Computed values

When rock-salt titanium(III) nitride (at 6 GPa) is calculated with GGA-PBEsol (remark: without LO-TO splitting), the highest-frequency Γ mode without LO–TO splitting is 559 1/cm.
We ran GGA-PBE on Ga3PAs2 [Imm2] (-0.75% uniaxial strain along [001]) (remark: without LO-TO splitting) and found that its highest-frequency Γ mode without LO–TO splitting is 341 1/cm.
We ran GGA-PBE on YLuO3 [P3m1] (+1.2% biaxial strain in the (0001) plane) (remark: without LO-TO splitting) and found that its highest-frequency Γ mode without LO–TO splitting is 495 1/cm.
Experiment gives unstrained CaS (Fm-3m) a highest zone-centre phonon of 229 cm⁻¹ (single crystal, infrared reflection). We ran GGA-PBE on rock-salt calcium monosulfide (+1.5% biaxial strain in the (001) plane) (remark: without LO-TO splitting) and found that its highest-frequency Γ mode without LO–TO splitting is 227 1/cm.